Calculations on As3B4Sb in P-43m, No. 215 with PET-MAD-S 1.6 (machine-learned potential) yield a bulk modulus K of 123 GPa. Calculations on AlO6Pb2Ta in P4/mmm, No. 123 with r2SCAN+rVV10 yield a theoretical electronic band gap of 1.83 eV. Calculations on Mg2O6SiSn in R3, No. 146 with MACE-MPA-0 (machine-learned potential) yield an elastic tensor component C44 of 65.51 GPa, a Voigt-Reuss-Hill Poisson ratio ν_VRH of 0.269, a longitudinal wave speed c_L in a polycrystal of 7.567 km s⁻¹, a polycrystalline transverse sound velocity of 4.257 km s⁻¹ and an elastic-constant Debye temperature T_D of 647.0 K. With DFT-PBE, we obtain for B1 PbTe (remark: without LO-TO splitting) a highest Γ-point phonon frequency of 27 cm⁻¹. Measurements on it find a highest zone-centre phonon of 18 cm⁻¹ (rock salt, 5 K, optical spectroscopy). Calculations on IrNbO8Ru2 in Imm2, No. 44 (at 10 GPa) with PBEsol+U yield an average DOS within approximately ±0.4 eV of the Fermi level of 0.471 states/eV per atom. With PET-OMat-S (machine-learned potential), we obtain for nickeline (AsNi) (at 2.5 GPa) a volume of 14.1 Å^3/atom. As measured, AsNi (P63/mmc) at ambient pressure has a volume of 14.07 Å³/atom (diffraction). Calculations on NbO6Sr2Ti in I4/m, No. 87 (-2% strain applied along the [100] axis) with DFT-r2SCAN yield a c of 8.015 Å, a ρ_calc of 5.502 g/cm^3, an average distance from each atom to its closest neighbor of 2.114 Å, a shortest bond length from Sr to its first coordination sphere of 2.656 Å, a maximum first-shell bond length around strontium of 2.972 Å and an avg. transverse strain ε_T of 0.526 %. With DFT-PBE, we obtain for a sheet of Sn2NBr (+1.6% uniaxial strain in its plane, at right angles to a shortest lattice vector) an E(ε) − E(0) of 0.462 meV atom⁻¹ and a uniaxial stress (tension positive) of 0.545 N/m. Calculations on AlO3Y in Pnma, No. 62 with DFT-PBEsol yield a ρ_calc of 5.373 g/cm^3, an average distance from each atom to its closest neighbor of 1.970 Å, a cell length a of 5.329 Å, a cell length b of 7.364 Å, a c of 5.162 Å and a smallest separation between any aluminum atom and another atom of 1.899 Å. In experiments on AlO3Y (Pnma), the density is 5.35 g/cm³ (orthorhombic perovskite) and a = 3.68 Å (perovskite, pseudocubic one-formula cell, on the paper's own axes). With DFT-PBEsol, we obtain for Y3TaO7 in C2221 an orientationally averaged effective hole mass (harmonic average) of 1.820 m₀. Calculations on rock-salt HNi with MACE-MPA-0 (machine-learned potential) yield a longitudinal wave speed c_L in a polycrystal of 5.934 km s⁻¹, a polycrystalline transverse sound velocity of 2.782 km s⁻¹ and an elastic-constant Debye temperature T_D of 500.5 K. In experiments on it, the Debye temperature is 366 K. Calculations on F2Pb in P4_12_12, No. 92 with DFT-PBE (remark: doubtful) yield an orientationally averaged effective hole mass (harmonic average) of 3.076 m₀.